| formula | space group | expt. | method | remark | result |
|---|---|---|---|---|---|
| pyrochlore Cd₂Os₂O₇ | - | ordered moment 0.59 μB (for Os, by neutron diffraction) | r²SCAN | - | highest magnetic moment on any atom 1.07 μB; volume magnetization μ0M 0.00 T; energy gain of the FM state over the most stable alternative spin configuration -218 meV per magnetic atom |
| tetragonal Sr₂NiPoO₆ | I4/m, No. 87 | - | r2SCAN+U | - | highest magnetic moment on any atom 1.65 μB; volume magnetization μ0M 0.00 T; energy gain of the FM state over the most stable alternative spin configuration -49 meV per magnetic atom |
| orthorhombic WO(PO₄) | Pnma, No. 62 | - | r2SCAN+rVV10 | the magnetic order is undecided | highest magnetic moment on any atom 0.42 μB; volume magnetization μ0M 0.12 T; absolute value of the spin polarization at EF 96 %; energy gain of the FM state over the most stable alternative spin configuration 3 meV per magnetic atom |
| tetragonal MnRuO₄ | I4₁md, No. 109 | - | r²SCAN | - | highest magnetic moment on any atom 2.49 μB; volume magnetization μ0M 0.00 T |
| orthorhombic Li₅O₃(O₂)₄ | Imm2, No. 44 | - | r²SCAN | the magnetic order is undecided | highest magnetic moment on any atom 0.38 μB; volume magnetization μ0M 0.38 T; absolute value of the spin polarization at EF 100 %; energy gain of the FM state over the most stable alternative spin configuration 3 meV per magnetic atom |
| A15 V3Ge | Pm-3n | - | r²SCAN | the magnetic order is undecided | highest magnetic moment on any atom 0.12 μB; volume magnetization μ0M 0.11 T; absolute value of the spin polarization at EF 33 %; energy gain of the FM state over the most stable alternative spin configuration 2 meV per magnetic atom |
| cubic Fe₆GaSn | Fm-3m, No. 225 | - | r²SCAN | - | highest magnetic moment on any atom 2.71 μB; volume magnetization μ0M 1.70 T; absolute value of the spin polarization at EF 17 %; energy gain of the FM state over the most stable alternative spin configuration 144 meV per magnetic atom |
| orthorhombic Li₅Cr₃O₈ | F222, No. 22 | - | r2SCAN+U | - | highest magnetic moment on any atom 2.11 μB; volume magnetization μ0M 0.61 T; absolute value of the spin polarization at EF 100 % |
| hexagonal Ta₃Ni₃BP₂ | P-62m, No. 189 | - | r²SCAN | the magnetic order is undecided | highest magnetic moment on any atom 0.08 μB; volume magnetization μ0M 0.05 T; absolute value of the spin polarization at EF 21 %; energy gain of the FM state over the most stable alternative spin configuration 1 meV per magnetic atom |
| trigonal RbVMoCl₆ | P312, No. 149 | - | r2SCAN+U+rVV10 | - | highest magnetic moment on any atom 2.48 μB; volume magnetization μ0M 0.00 T; energy gain of the FM state over the most stable alternative spin configuration -4 meV per magnetic atom |
| rhombohedral ordered K₀.₄Na₀.₆VO₂ | R-3m, No. 166 | - | r²SCAN | - | highest magnetic moment on any atom 1.48 μB; volume magnetization μ0M 0.00 T; energy gain of the FM state over the most stable alternative spin configuration -15 meV per magnetic atom |
| rhombohedral Mn₂CrRuO₆ | R3, No. 146 | - | r2SCAN+U | - | highest magnetic moment on any atom 4.04 μB; volume magnetization μ0M 1.11 T; energy gain of the FM state over the most stable alternative spin configuration 13 meV per magnetic atom |
| tetragonal NaFe₂F₆ | P4₂nm, No. 102 | - | r2SCAN+U | - | highest magnetic moment on any atom 4.08 μB; volume magnetization μ0M 0.10 T; energy gain of the FM state over the most stable alternative spin configuration -43 meV per magnetic atom |
| MnV2O7 | R-3 | - | r2SCAN+U | - | highest magnetic moment on any atom 2.56 μB; volume magnetization μ0M 0.00 T; energy gain of the FM state over the most stable alternative spin configuration -1 meV per magnetic atom |
| orthorhombic Cs₃CoS₃ | Cmcm, No. 63 | - | GGA-PBEsol | - | highest magnetic moment on any atom 2.26 μB; volume magnetization μ0M 0.00 T; energy gain of the FM state over the most stable alternative spin configuration -17 meV per magnetic atom |
| monoclinic Rb₂NaFe₂S₄ | C2/m, No. 12 | - | r²SCAN | - | highest magnetic moment on any atom 3.37 μB; volume magnetization μ0M 0.00 T; energy gain of the FM state over the most stable alternative spin configuration -200 meV per magnetic atom |
| monoclinic Sr₂RuTaO₆ | C2/m, No. 12 | - | r²SCAN | - | highest magnetic moment on any atom 0.61 μB; volume magnetization μ0M 0.09 T; absolute value of the spin polarization at EF 100 %; energy gain of the FM state over the most stable alternative spin configuration 40 meV per magnetic atom |
| trigonal Eu₂HIF₂ | P3m1, No. 156 | - | r²SCAN | - | highest magnetic moment on any atom 6.74 μB; volume magnetization μ0M 1.40 T; energy gain of the FM state over the most stable alternative spin configuration 1 meV per magnetic atom |
| hexagonal W₂Ni₃As | P6₃/mmc, No. 194 | - | r²SCAN | - | highest magnetic moment on any atom 0.40 μB; volume magnetization μ0M 0.20 T; absolute value of the spin polarization at EF 46 %; energy gain of the FM state over the most stable alternative spin configuration 1 meV per magnetic atom |
| orthorhombic NaMnO₂ | Pnnm, No. 58 | NaMnO2 (C2/m): ordered moment 2.92 μB (for Mn, neutron powder diffraction) | r2SCAN+U+rVV10 | - | highest magnetic moment on any atom 3.28 μB; volume magnetization μ0M 0.00 T; energy gain of the FM state over the most stable alternative spin configuration -41 meV per magnetic atom |
| CaMn2P2 | P-3m1 | ordered moment 4.2 μB (single crystal, for Mn, 6 K, single-crystal neutron diffraction) | r²SCAN | - | highest magnetic moment on any atom 3.84 μB; volume magnetization μ0M 0.00 T; energy gain of the FM state over the most stable alternative spin configuration -405 meV per magnetic atom |
| monoclinic RbBiFe₂O₅ | P2/c, No. 13 | - | r2SCAN+U | - | highest magnetic moment on any atom 3.68 μB; volume magnetization μ0M 0.00 T; energy gain of the FM state over the most stable alternative spin configuration -270 meV per magnetic atom |
| triclinic CaCoO(AsO₄) | P-1, No. 2 | - | r²SCAN | - | highest magnetic moment on any atom 2.69 μB; volume magnetization μ0M 0.00 T; energy gain of the FM state over the most stable alternative spin configuration -211 meV per magnetic atom |
| rhombohedral Y₂Fe₆Co₉Al₂ | R-3m, No. 166 | - | r²SCAN | - | highest magnetic moment on any atom 2.86 μB; volume magnetization μ0M 1.36 T; absolute value of the spin polarization at EF 48 %; energy gain of the FM state over the most stable alternative spin configuration 159 meV per magnetic atom |